{"formula": "Ca4Pt2FeNiN2", "sg": "I4/mmm", "case": "-1.6% biaxial strain in the (001) plane", "xc": "DFT-PBEsol", "magnetic moment per atom [μB per atom]": 0.13}
{"formula": "CrTe2", "sg": "Pa-3", "observed": "CrTe2 (P-3m1): saturation moment per atom = 0.7 μB (magnetisation)", "xc": "DFT (r2SCAN)", "magnetic moment per atom [μB per atom]": 0.99}